Calculated properties

ScCoNiGa (F-43m), neutral Sc-on-Ga antisite, 32-atom cell
functional: rMS-RPBEl
mean density of states in a window of roughly ±0.4 eV centred on E_F: 0.365 states/eV per atom
spin polarization ratio near the Fermi energy: 44.74 %
total magnetic moment per cell: 8.107 μB
maximum spin magnetic moment on a single atom: 1.127 μB

Hf2Zr16Zn3N3 (P1), middle pair
functional: PBEsol
mean density of states in a window of roughly ±0.4 eV centred on E_F: 0.846 states/eV per atom
pair interaction energy (negative = attractive): 0.068 eV

Sc2Pt9Zn (P4/mmm), H_i[0] center, 24-atom cell
functional: r2SCAN
mean density of states in a window of roughly ±0.4 eV centred on E_F: 0.590 states/eV per atom

La2Cu3Ga4Ge (P-4m2), Ge_Cu[0] center (4-fold site), 40-atom cell
functional: rMS-RPBEl
mean density of states in a window of roughly ±0.4 eV centred on E_F: 0.366 states/eV per atom

Ti3VC2 (P63/mmc)
functional: r2SCAN
remark: doubtful: the cells may differ in a second way, such as a distortion that only some of them made, so their differences needn't come from the stated change
mean density of states in a window of roughly ±0.4 eV centred on E_F: 0.695 states/eV per atom

U2Ru2Sn (P4/mbm), Bi substituting for Sn, 1 in 6
functional: r2SCAN+SOC
mean density of states in a window of roughly ±0.4 eV centred on E_F: 1.677 states/eV per atom

In3B3P5As (P3m1), Ge substituting for In (site 2 of 3), 1 in 9
functional: HSE06
mean density of states in a window of roughly ±0.4 eV centred on E_F: 0.147 states/eV per atom

Ag3BiTe4 (C2/m), V_Te[0] center (next to 4 Ag and 2 Bi), 24-atom cell
functional: PBEsol
mean density of states in a window of roughly ±0.4 eV centred on E_F: 0.391 states/eV per atom

LaRuPdSi2 (I-4m2)
functional: HSE06
mean density of states in a window of roughly ±0.4 eV centred on E_F: 0.343 states/eV per atom

CaMg2Zn9 (C2/m), Hg_Zn center (site 2 of 3), 1 in 27
functional: PBEsol
mean density of states in a window of roughly ±0.4 eV centred on E_F: 0.283 states/eV per atom

In3Te4 (R-3m)
functional: r2SCAN+D3(BJ)
mean density of states in a window of roughly ±0.4 eV centred on E_F: 0.221 states/eV per atom

RuNi6Zn (P4/mmm), V_Ni[0] center (next to 8 Ni, 2 Ru and 2 Zn), 32-atom cell
functional: r2SCAN
mean density of states in a window of roughly ±0.4 eV centred on E_F: 0.772 states/eV per atom
spin polarization ratio near the Fermi energy: -32.54 %
total magnetic moment per cell: 20.7 μB
maximum spin magnetic moment on a single atom: 1.670 μB

Mo2WPt6Ni3 (Cmmm)
functional: PBEsol
mean density of states in a window of roughly ±0.4 eV centred on E_F: 1.096 states/eV per atom

NbRu3Si2 (P4/mmm), W_Nb center, 1 in 4
functional: PBEsol
mean density of states in a window of roughly ±0.4 eV centred on E_F: 0.530 states/eV per atom

La2ScZn (P4mm), V_Zn[0] center, 32-atom cell
functional: SOGGA
mean density of states in a window of roughly ±0.4 eV centred on E_F: 1.357 states/eV per atom

Mo3Rh (Pm-3n)
functional: SCAN
mean density of states in a window of roughly ±0.4 eV centred on E_F: 1.131 states/eV per atom

Sc2Rh5B2Ge (P4/mbm)
functional: r2SCAN+SOC
mean density of states in a window of roughly ±0.4 eV centred on E_F: 0.248 states/eV per atom

Pd2SnSe3 (P-3m1)
functional: r2SCAN
mean density of states in a window of roughly ±0.4 eV centred on E_F: 0.489 states/eV per atom

Co2FeAl (Fm-3m)
functional: PBEsol
mean density of states in a window of roughly ±0.4 eV centred on E_F: 0.442 states/eV per atom
spin polarization ratio near the Fermi energy: -3.04 %
maximum spin magnetic moment on a single atom: 2.738 μB
experiment: CoFe0.5Al0.5 (Pm-3m): ordered moment 2.68 μB (film, 10 nm, for Fe, 300 K, XMCD sum rules)

L12 PdCu3 (Pm-3m), Pt substituting for Cu, 1 in 24
functional: HSE06
mean density of states in a window of roughly ±0.4 eV centred on E_F: 0.267 states/eV per atom

Sc5Ni2Sn (Fmmm), Co_Ni center, 1 in 8
functional: r2SCAN
mean density of states in a window of roughly ±0.4 eV centred on E_F: 1.074 states/eV per atom

Ca2GaAl2 (C2/m), Zn_Ga center, 1 in 6
functional: rMS-RPBEl
mean density of states in a window of roughly ±0.4 eV centred on E_F: 0.452 states/eV per atom

VCr3 (P4/mmm), Cr_V[0] center, 32-atom cell
functional: LDA
mean density of states in a window of roughly ±0.4 eV centred on E_F: 0.634 states/eV per atom

Cu6NbWTe8 (P-4m2)
functional: HSE06
mean density of states in a window of roughly ±0.4 eV centred on E_F: 0.431 states/eV per atom

Sn3Si5CGe7 (Cm)
functional: HSEsol
mean density of states in a window of roughly ±0.4 eV centred on E_F: 0.050 states/eV per atom

Pd3NiSe4 (P42/m)
functional: HSE06
remark: doubtful: the average over energy may be far from the value at the Fermi level itself, and can even change the other way
mean density of states in a window of roughly ±0.4 eV centred on E_F: 0.049 states/eV per atom

Hf6VAs2 (P31m)
functional: optB88-vdW
mean density of states in a window of roughly ±0.4 eV centred on E_F: 0.760 states/eV per atom

NiAs-type SnCu, Pt_Sn center, 1 in 16
functional: HSE06
mean density of states in a window of roughly ±0.4 eV centred on E_F: 0.296 states/eV per atom

PdFe4Ni2 (P-1)
functional: HISS
mean density of states in a window of roughly ±0.4 eV centred on E_F: 0.278 states/eV per atom
spin polarization ratio near the Fermi energy: -28.97 %
maximum spin magnetic moment on a single atom: 3.252 μB

RuRh3Co2Al6 (P4/mmm)
functional: r2SCAN
mean density of states in a window of roughly ±0.4 eV centred on E_F: 0.290 states/eV per atom
spin polarization ratio near the Fermi energy: 14.84 %
maximum spin magnetic moment on a single atom: 0.610 μB

MnPdP (P31m)
functional: SCAN+rVV10
mean density of states in a window of roughly ±0.4 eV centred on E_F: 0.588 states/eV per atom
spin polarization ratio near the Fermi energy: -14.33 %
maximum spin magnetic moment on a single atom: 3.034 μB

Ag3Ga2Al6 (R-3m), neutral N interstitial, 44-atom cell
functional: r2SCAN+SOC
mean density of states in a window of roughly ±0.4 eV centred on E_F: 0.289 states/eV per atom